We ran PET-OMat-S (machine-learned potential) on Co2Fe3Ti [No. 65] (biaxial ε_∥ = -3%, (010) plane) and found that its average volume per atom is 12 Å3/atom.
When cubic ZrO2 [Fm-3m] (at 12 GPa) is calculated with GGA-PBEsol, the average volume per atom is 10 Å3/atom. In experiments on ZrO2 (Fm-3m) at ambient pressure, the volume is 11.34 Å³/atom (diffraction).
We ran PET-OMat-S+D3(BJ) (machine-learned potential) on HfO8Ti2V [No. 6] (+0.8% uniaxial strain parallel to [100]) and found that its average volume per atom is 11 Å3/atom.
When zirconium titanate (ZrTiO4) [No. 65] is calculated with WC, the average volume per atom is 12 Å3/atom.
We ran EAM (force field) on η2-AlCu [C2/m] and found that its average volume per atom is 13 Å3/atom. As measured, AlCu (C2/m) has a volume of 14.03 Å³/atom (diffraction).
We ran PET-OMat-S (machine-learned potential) on HfVO4 [Cmmm] (+0.75% uniaxial strain along [001]) and found that its average volume per atom is 12 Å3/atom.
When SeTe3Zr2 [No. 164] (ordered, space group P-3m1, 5% unlike pairs) is calculated with PBE+D3(BJ), the average volume per atom is 28 Å3/atom.
When BaHfO6PbZr [No. 99] (under 5 GPa) is calculated with r²SCAN+rVV10, the average volume per atom is 14 Å3/atom.
When ZrGe2N4 [R3m] is calculated with PET-OMAD-S+D3(BJ) (machine-learned potential), the average volume per atom is 11 Å3/atom.
When MoO6W [No. 103] (biaxial ε_∥ = +0.5%, (001) plane) is calculated with GGA-PBEsol, the average volume per atom is 14 Å3/atom.
We ran PBE+SOC on TiSiC2 [P63mc] and found that its average volume per atom is 12 Å3/atom.
We ran AM05 on rock-salt sodium bromide and found that its average volume per atom is 27 Å3/atom. In the lab, NaBr (Fm-3m) shows a volume of 26.64 Å³/atom (diffraction).